DFT results

Calculations on the barium indium silicide BaIn4Si3 (P4/mmm) (uniaxially strained by +1.6% along [100]) with GGA-PBE yield a mean atomic volume of 26.4 Å³/atom.

With DFT-LDA, we obtain for orthorhombic CaCl2 (Pnnm) a mean atomic volume of 25.5 Å³/atom. Experiment gives CaCl2 (Pnnm) a volume of 28.09 Å³/atom (diffraction).